Computed values

1. Pa2GeS (R-3m): r2SCAN meta-GGA mean atomic volume 22.8 Å3/atom
2. Sr7Nb5O18 (P21/c): DFT (PBEsol) mean atomic volume 13.4 Å3/atom
3. PtRh3Te8 (P-3m1): r2SCAN meta-GGA mean atomic volume 24.9 Å3/atom
4. LaAl4Si3 (P21/c): r2SCAN meta-GGA mean atomic volume 20.8 Å3/atom
5. spinel Ni2CoO4 (Fd-3m): r²SCAN+U mean atomic volume 9.8 Å3/atom
6. La2PdSiO6 (P-1): r2SCAN meta-GGA mean atomic volume 14.7 Å3/atom
7. InWO (P-1): r2SCAN meta-GGA mean atomic volume 18.0 Å3/atom
8. antimony arsenide (SbAs) (C2/m): r²SCAN+rVV10 mean atomic volume 27.4 Å3/atom; vs lab value: SbAs (R-3m): volume = 25.35 Å³/atom (diffraction)
9. In5C3 (P-3m1): r2SCAN meta-GGA mean atomic volume 18.9 Å3/atom
10. ZnGa2TiO6 (C2): r2SCAN meta-GGA mean atomic volume 10.8 Å3/atom
11. SnSe3 (P1): r²SCAN+rVV10 mean atomic volume 27.7 Å3/atom
12. BaGa3SbO5 (P-1): r2SCAN meta-GGA mean atomic volume 15.8 Å3/atom
13. PbSi6 (P-3m1): r2SCAN meta-GGA mean atomic volume 22.1 Å3/atom
14. In2MoO3 (P-1): r2SCAN meta-GGA mean atomic volume 16.3 Å3/atom
15. Nb4B (P4_2/mnm): r2SCAN meta-GGA mean atomic volume 15.5 Å3/atom
16. Na2Sr9Ni4O18 (P321): r2SCAN meta-GGA mean atomic volume 13.1 Å3/atom